formula  space group  system  method  computed direct band gap [eV]  experiment
ZnIn2Te4  I-4, No. 82  -  GGA-PBE  0.85  smallest direct gap = 1.87 eV (reflectivity)
Ga4SnS7  Pc, No. 7  -  r2SCANh  3.52  band gap = 3.1 eV
alunite (KAl3(SO4)2(OH)6)  -  -  revTPSS  6.38  -
jacobsite (MnFe2O4)  -  -  r2SCAN0  3.00  -
Ni3TeO6  R3, No. 146  geometry optimized at the r²SCAN+U level  G0W0 from r2SCAN  2.82  optical gap = 2.6 eV (roughly, the onset of strong interband transitions, at 4.2 and 300 K, from optical transmittance, on a single crystal)
hexagonal Na3Sb  -  -  DFT-LDA  0.50  band gap = 1.1 eV (hexagonal, Na3As type, n-type)
monoclinic NaSbS2  C2/c  on the r2SCAN structure  G0W0 from r2SCAN, plus r2SCAN's shift by spin-orbit coupling  1.90  NaSbS2 (alloy, Fm-3m): smallest direct gap = 2.0 eV (film, optical absorption)
SrBi2O6  P-31m, No. 162  -  HSE  3.05  -